Calculated properties

rhombohedral ordered W$_{0.5}$Mo$_{0.5}$ in No. 166 by DFT (PBEsol) -> E$_{form}$ 0.40 eV/atom
IrPt3Si4 in Pm by TPSS (remark: doubtful: it includes the strain energy of another functional's geometry) -> E$_{form}$ -0.68 eV/atom
AgHg2GaO4 in P2/m by DFT (PBEsol) -> E$_{form}$ -0.72 eV/atom
monoclinic magnesium zinc cadmium oxide (Mg$_2$Zn$_3$Cd$_3$O$_8$) in No. 6 by DFT (PBEsol) -> E$_{form}$ -1.56 eV/atom
monoclinic hafnium zirconium niobium oxide (HfZr$_2$NbO$_8$) in No. 8 by DFT (PBEsol) -> E$_{form}$ -3.29 eV/atom
orthorhombic sodium zinc sulfide (Na$_2$ZnS$_2$) in No. 72 by DFT (PBE) -> E$_{form}$ -0.98 eV/atom
cubic intermetallic RuCoNi$_2$ in No. 216 by DFT (PBE) -> E$_{form}$ 0.22 eV/atom
orthorhombic ordered Hf$_{0.5}$Ti$_{0.5}$Si in No. 25 by DFT (PBE) (remark: doubtful: it includes the strain energy of another functional's geometry) -> E$_{form}$ -0.48 eV/atom
hexagonal aluminum vanadium nitride (Al$_3$V$_3$N$_8$) in No. 174 by DFT (PBEsol) (remark: doubtful) -> E$_{form}$ -0.96 eV/atom
monoclinic yttrium indium gallium arsenide (YInGaAs$_3$) in No. 12 by DFT (PBEsol) -> E$_{form}$ -0.40 eV/atom
monoclinic scandium aluminum nitride (Sc$_5$Al$_2$N$_7$) in No. 12 by DFT (PBE) (remark: doubtful: it includes the strain energy of another functional's geometry) -> E$_{form}$ -1.66 eV/atom
orthorhombic intermetallic HfZrTa$_2$W$_2$ in No. 51 by DFT-LDA -> E$_{form}$ -0.07 eV/atom
MoPt2-type Pt$_2$V by DFT (PBE) (remark: doubtful: it includes the strain energy of another functional's geometry) -> E$_{form}$ -0.54 eV/atom [observed: formation enthalpy = -111.6 kJ/mol, or -0.3856 eV/atom (direct synthesis calorimetry at 1473 K)]
rhombohedral ordered In$_{0.4}$Ga$_{0.6}$As in No. 160 by DFT-LDA -> E$_{form}$ -0.26 eV/atom
rhombohedral cadmium titanium oxide in No. 161 by DFT (PBEsol) -> E$_{form}$ -2.30 eV/atom [observed: CdTiO3 (R-3): formation enthalpy = -1231 kJ/mol (298 K, Barin's thermochemical tables)]
Y2CaSe4 in Fd-3m by PET-OMAD-S (machine-learned potential) -> E$_{form}$ -1.88 eV/atom
trigonal AlNO$_4$ in No. 152 by SevenNet-0 (machine-learned potential) -> E$_{form}$ -1.02 eV/atom
ReB2 in Pmmn by rSCAN (remark: doubtful: it includes the strain energy of another functional's geometry) -> E$_{form}$ -0.38 eV/atom
VNiGeSi in Pm by DFT (PBEsol) -> E$_{form}$ -0.27 eV/atom
orthorhombic MgSiAs$_2$O$_8$ in No. 38 by MACE-MPA-0+D3(BJ) (machine-learned potential) -> E$_{form}$ -1.84 eV/atom
Tl2Mn2O7 in Fd-3m by PBE+U -> E$_{form}$ -1.49 eV/atom
trigonal ruthenium cobalt nickel silicide (RuCoNiSi$_6$) in No. 156 by DFT (PBE) (remark: doubtful: it includes the strain energy of another functional's geometry) -> E$_{form}$ -0.36 eV/atom
A15 vanadium-gallium by SCAN (remark: doubtful: it includes the strain energy of another functional's geometry) -> E$_{form}$ -0.26 eV/atom
hexagonal Ga$_3$PAs$_2$ in No. 186 by revPBE -> E$_{form}$ -0.36 eV/atom